Computed values

We ran PET-OMAD-S (machine-learned potential) on Sc2BSi2 (space group I4/mmm) and found that its volume is 17.0 Å³ per atom. When VTaC₂ (space group P6̄m2) is calculated with DFT-PBEsol, the volume is 11.7 Å³ per atom. We ran DFT-PBEsol on hexagonal VB₂ and found that its volume is 7.7 Å³ per atom. In the lab, VB2 (P6/mmm) shows a volume of 7.93 Å³/atom (295 K, diffraction). We ran DFT-PBEsol on Cu3P (space group P63/mmc) and found that its volume is 12.4 Å³ per atom. Experimentally, Cu3P (P63cm) has a volume of 12.61 Å³/atom (diffraction). When γ-TiAl (space group P4/mmm) (-0.8% uniaxial strain along [110]) is calculated with DFT (LDA), the volume is 15.3 Å³ per atom. When rock-salt ScSb is calculated with DFT-PBE, the volume is 25.7 Å³ per atom. In experiments on it, the volume is 25.14 Å³/atom (diffraction). We ran DFT (LDA) on AlWMoNi (space group F4̄3m) and found that its volume is 13.7 Å³ per atom. When WAl5 (space group P6322) is calculated with WC, the volume is 15.2 Å³ per atom. We ran DFT-PBE on zinc-blende GaSb (space group F4̄3m) and found that its volume is 30.0 Å³ per atom. We ran DFT (r2SCAN) on Ca (space group Im-3m) and found that its volume is 43.3 Å³ per atom. Measurements on Ca (Fm-3m) find a volume of 43.93 Å³/atom (298 K, diffraction). When Ni3RhAl4 (space group Im-3m) is calculated with DFT-PBE, the volume is 12.6 Å³ per atom. We ran PET-OMAD-S (machine-learned potential) on half-Heusler TaFeSb and found that its volume is 17.0 Å³ per atom.